Calculated properties

## tetragonal NbAg5 (P4/mmm, no. 123)
DFT-PBEsol results
lowest optical phonon at the zone centre (negative if imaginary): 56.12 cm⁻¹

## cubic Ti6IrBi (Pm-3, no. 200), (001) plane strained biaxially by +1.5%, remaining dimensions unchanged
DFT-r2SCAN results
density of states within about 0.2 eV of the Fermi level: 1.011 states/eV per atom
energy relative to the unstrained cell: 7.759 meV/atom
mean in-plane stress, positive in tension: 4.667 GPa

## black orthorhombic CsPbI3, (001) plane strained biaxially by +0.5%
r²SCAN+SOC results
calculated smallest direct gap: 2.230 eV

## Fr2Na3ICl4 (Cm)
PET-MAD-S 1.6 (machine-learned potential) results
transverse speed of sound in a polycrystal: 1.327 km/s
elastic Debye temperature: 136.9 K

## Cs5AuO2S (P4/mmm)
DFT-r2SCAN results
mean electron effective mass: 1.00 m_e

## BaCaZnP2 (Cmc21)
DFT-r2SCAN results
calculated band gap: 0.91 eV

## tetragonal Rh2PdSb (I4/mmm, no. 139)
DFT-r2SCAN results
density: 11.68 g/cm³
mean distance to the nearest neighbour: 2.740 Å
lattice constant a: 4.162 Å
lattice constant c: 7.128 Å
mean distance from the Sb site to its 12 nearest neighbours: 2.807 Å

## 2H-WS2 (P63/mmc)
PBEsol on HSE06 bands + SOC results
electron mobility at 300 K (mean over directions): 212.5 cm²/(V s)
electron mobility at 300 K (in the basal plane): 212.8 cm²/(V s)
electron mobility at 300 K (along c): 211.9 cm²/(V s)
electron mobility at 300 K (in the strained plane, on average): 212.8 cm²/(V s)
electron mobility at 300 K (normal to the strained plane): 211.9 cm²/(V s)
hole mobility at 300 K (mean over directions): 874.2 cm²/(V s)

## tetragonal Cs2PoI6 (I4/m, no. 87)
optB88-vdW results
mean electron effective mass: 0.28 m_e

## monoclinic ThSe2Cl2 (C2/m, no. 12), (001) plane strained biaxially by -3%
r²SCAN+D3(BJ) results
lattice constant a: 6.737 Å
lattice constant b: 12.95 Å
lattice constant c: 6.951 Å
density: 5.373 g/cm³
mean distance to the nearest neighbour: 2.599 Å
shortest distance from Cl to its first shell of neighbours: 2.757 Å

## Y2VAsO8 (I-4m2)
DFT-HSE06 results
remark: doubtful: it includes the strain energy of another functional's geometry
energy of mixing from YVO4 and YAsO4 in the I41/amd structure: -0.164 meV/atom

## tetragonal LaNbO4, (001) plane strained biaxially by +0.8%
DFT-HSE06 results
calculated smallest direct gap: 5.897 eV
energy relative to the unstrained cell: 1.377 meV/atom
mean in-plane stress, positive in tension: 1.930 GPa
measured: unstrained LaNbO4 (monoclinic fergusonite, C2/c): band gap 4.35 eV (powder, UV-vis diffuse reflectance)